Simulation summary

r2SCAN predicts that YCuMnGe2 (I-4m2, #119) (remark: without LO-TO splitting) has a top optical phonon of 260 cm⁻¹.
TM gives ordered Sn0.25Ge0.5Si0.25O2 (Immm, #71) a volume of 10 Å³ per atom.
MACE-MPA-0 (machine-learned potential) gives PtSi2 (Pnnm) an energy of formation of -0.5 eV per atom.
HSE06 predicts that Sr2Pt3Sn (R-3m) has a calculated band gap of 0.0 eV.
AM05 predicts that BaSrCu3O5 (Amm2, #38) (-2% biaxial strain in the (001) plane) has a volume of 14 Å³ per atom.
vdW-DF3-opt1 gives rhombohedral graphite (C) (R-3m) a volume of 9 Å³ per atom. When it is measured, the volume is 8.74 Å³/atom (diffraction).
PBEsol predicts that RuNiCuAl2 (I4mm, #107) (+1.2% uniaxial strain along [110]) has a volume of 12 Å³ per atom.
PET-MAD-S 1.6 (machine-learned potential) gives RuMo2Al (Ama2, #40) (remark: without LO-TO splitting) a top optical phonon of 340 cm⁻¹.
LDA predicts that Cu2ZnSnS2Te2 (Fmm2, #42) (at 8 GPa) has a lowest optical phonon at the zone centre (negative if imaginary) of 27.60 cm⁻¹.
AM05 gives WMoRuNi (Pmmm, #47) an energy of formation of 0.0 eV per atom.
LDA predicts that Sr3MgIn2 (P4/mmm, #123) (remark: doubtful: it includes the strain energy of another functional's geometry) has an energy of formation of -0.3 eV per atom.
PET-OMat-S (machine-learned potential) predicts that In2S3 (Fddd, #70) has a volume of 24 Å³ per atom. Experiment gives In2S3 (R-3c) a volume of 21.83 Å³/atom (diffraction).
MACE-MPA-0 (machine-learned potential) predicts that Ba4AsP (P4/mmm) (remark: without LO-TO splitting) has a top optical phonon of 157 cm⁻¹.
rVV10 gives ordered MoS0.5SeTe0.5 (Pm, #6) a bulk modulus of 47 GPa.
PBEsol predicts that CaGa3 (Pm-3m) has an energy of formation of -0.3 eV per atom.
PBEsol predicts that Sr2Cu (I4/mmm, #139) has a lowest optical phonon at the zone centre (negative if imaginary) of 63.33 cm⁻¹, a resistivity from phonons at 300 K (in the basal plane) of 26.59 μΩ cm, a resistivity from phonons at 300 K (along c) of 23.07 μΩ cm, an electron-phonon coupling constant λ of 0.351 and an electrons' mean free path at 300 K of 6.976 nm.